Calculated properties

Calculations on cubic Cs<sub>2</sub>GeCl<sub>6</sub> (cesium hexachlorogermanate) (Fm-3m, no. 225) with PET-OMat-S (machine-learned potential) yield a volume of 33.0 Å³ per atom. As measured, Cs2GeCl6 (Fm-3m) has a volume of 29.56 Å³/atom (diffraction). Calculations on tetragonal WCu intermetallic (P4/nmm, no. 129) with GGA-PBEsol yield a density of states within about 0.2 eV of the Fermi level of 0.541 states/eV per atom, a mean Fermi velocity of 3.934 10⁵ m/s, a shear modulus (Hill average) of 69.97 GPa, a Young's modulus (Hill average) of 190.3 GPa, an elastic constant C11 of 304.7 GPa and an elastic constant C12 of 225.3 GPa.